Simulation summary

[PET-MAD-S 1.6 (machine-learned potential)] Rb2NaHgF6 in I4/m: min. optical phonon freq. at Γ (imag. as negative) = 15.83 1/cm
[GGA-PBEsol] Sr₃Al₃SiGeNbO₁₄ in P3: photon energy at which the absorption coefficient reaches 10 μm⁻¹ = 4.139 eV, optical reflectivity at a wavelength of 589 nm = 10.20 %, refractive index at 589 nm = 1.938, extinction coefficient κ (λ = 589 nm) = 0.000, refractive index at 193 nm = 1.889, extinction coefficient κ (λ = 193 nm) = 0.448
[GGA-PBEsol] VCs₂OF₅ in I4mm, (100) surface, 6.2 Å thick film: IP = 7.55 eV
[PBE0-1/3] W₂FeLiO₈ in C2/c, neutral point defect V_O (site 3 of 4), 48 atoms per supercell (remark: not the ground state; doubtful): calculated largest energy gap near the Fermi level = 2.388 eV
[GGA-PBEsol] ScIrGa in Pnma, (100) surface, 9.5 Å film: near-Fermi-level density of states (DOS, window half-width ≈ 0.2 eV) = 0.652 states/eV per atom
[r2SCAN meta-GGA] Zn2SiO4-V in Imma, Co substituting for Si, 1 in 4: ΔE_sub = 6.20 eV
[r2SCAN meta-GGA] Si2CGe in C2, (100) surface, 12.0 Å film: surface energy σ = 1.17 J/m2
[GGA-PBEsol] SrAg3Ga9 in P-1, neutral Ga vacancy (site 4 of 5), 26-atom cell, from the pure elements (remark: doubtful: a label or description may not fit the structure that was computed): E_f = -0.05 eV
[HSE06 hybrid DFT] InPdCa₂ in P4/mmm, neutral point defect Ca_Pd, 32 atoms per supercell: near-Fermi-level density of states (DOS, window half-width ≈ 0.4 eV) = 0.467 states/eV per atom
[HSE06 hybrid DFT] Ruddlesden–Popper Ti₂Sr₃O₇ in I4/mmm: calculated largest energy gap near the Fermi level = 3.431 eV, calculated energy of the lowest unoccupied state relative to the highest occupied state = 3.431 eV [measured: band gap 3.2 eV (layered perovskite)]
[r2SCAN meta-GGA] Ni₃VSe₄ in P-43m, point defect Cr_Ni, site fraction 1/12 (remark: doubtful: it includes the strain energy of another functional's geometry): ΔE_sub = 0.15 eV
[GGA-PBEsol] Rb2ZnP2Se6 in P-1, neutral Se vacancy (site 3 of 6), 44-atom cell: calculated largest energy gap near the Fermi level = 1.608 eV, calculated energy of the lowest unoccupied state relative to the highest occupied state = 1.608 eV
[r2SCAN meta-GGA] Ni₅Si in Pmmn, (010) surface, 10.9 Å thick film: work function Φ = 4.38 eV
[DFT-LDA] Ca2BiAs in P4/mmm, neutral Bi-on-As antisite, 32-atom cell, from the pure elements (remark: doubtful: it includes the strain energy of another functional's geometry): E_f = 0.49 eV
[HSE06 hybrid DFT] W₂TaB₄ in Immm: calculated bandgap = 0.00 eV
[GGA-PBEsol] Na2BeGeSe4 in I-4: cell parameter a = 6.590 angstrom, c = 8.745 angstrom, mass density = 3.879 g/cc, average distance from each atom to its closest neighbor = 2.412 angstrom, average distance between Na and its 4 nearest neighbours = 2.906 angstrom
[r2SCAN-L] A15 Mo₃Ge, point defect Zn_Ge, site fraction 1/8: near-Fermi-level density of states (DOS, window half-width ≈ 0.4 eV) = 0.503 states/eV per atom
[r2SCAN meta-GGA] Al₂MoZr₃N₂ in P3m1: calculated bandgap = 0.00 eV
[MACE-MPA-0 (machine-learned potential)] SnNb₅ in Cmmm: min. optical phonon freq. at Γ (imag. as negative) = 84.78 1/cm
[DFT-LDA] Ti2WSi2, (101) film, about 11 Å thick (on the ordered crystal's own axes), with Zr for the outermost Ti: calculated bandgap = 0.00 eV
[HSE03+SOC] Al₃GaN₃As in P3m1, (11-20) surface, 4.9 Å thick film: calculated bandgap = 1.43 eV
[GGA-PBEsol] γ-Ni₂SiO₄, point defect Cr_Ni, site fraction 1/16: net spin magnetic moment per cell = 32 μB, maximum local spin moment = 2.471 μB
[HSE06 hybrid DFT] MgZn3Se3Te in Amm2, neutral Mg-on-Zn antisite (next to 2 Se and 2 Te), 32-atom cell: calculated largest energy gap near the Fermi level = 2.197 eV, calculated energy of the lowest unoccupied state relative to the highest occupied state = 2.197 eV
[rev-vdW-DF2] MoWS₃Te in Pm, isolated sheet, 1-layer slab: effective mass of electrons = 0.53 m0
[GGA-PBEsol] lakargiite (ZrCaO₃): harmonic average of the effective mass of holes over crystal directions = 0.844 m0, median optical transition energy E_med = 7.907 eV
[HSE06 hybrid DFT] orthorhombic FeLuO₃: atomic volume = 11.0 Å^3/atom [measured: volume 10.94 Å³/atom (diffraction)]
[GGA-PBEsol] InHgTlBr₃Cl₃ in P1: formation energy from the elements = -0.89 eV atom⁻¹
[r2SCAN meta-GGA] Pd₃Sc₃Mg₂ in P6₃/mcm, point defect Zr_Sc, site fraction 1/12: near-Fermi-level density of states (DOS, window half-width ≈ 0.4 eV) = 0.707 states/eV per atom
[r2SCAN meta-GGA] AcTlSe2 in R-3m, (11-20) surface, 6.8 Å film: IP = 4.01 eV
[GGA-PBEsol] Au₅Pd₄, film with its surfaces parallel to the (001) planes, ~12 Å thick ({100} of the parent cubic lattice): near-Fermi-level density of states (DOS, window half-width ≈ 0.2 eV) = 0.721 states/eV per atom
[PBEsol+DMFT] ScCoBN in P4/nmm, In substituting for Sc, 1 in 8: long-time d-shell moment in the paramagnet (maximum over sites) = 0.130 μB, largest instantaneous d-shell magnetic moment = 1.403 μB
[GGA-PBEsol] Co₂VSi₃ in R3m: elastic constant C33 = 331.8 GPa, elastic constant C44 = 92.87 GPa, ν (Hill average) = 0.311, longitudinal wave velocity of the polycrystalline aggregate = 7.524 km s⁻¹, polycrystalline transverse sound velocity = 3.940 km s⁻¹, Debye temperature derived from elastic moduli = 561.2 K